DFT results

According to EAM (force field), D03 Cu3Al [Fm-3m, no. 225] (at 12 GPa) has a cell volume per atom of 11.9 Å³/atom.

According to DFT (PBEsol), LaNi2Si [R-3m, no. 166] has a cell volume per atom of 16.9 Å³/atom. In experiments on it, the volume is 17.63 Å³/atom (293 K, diffraction).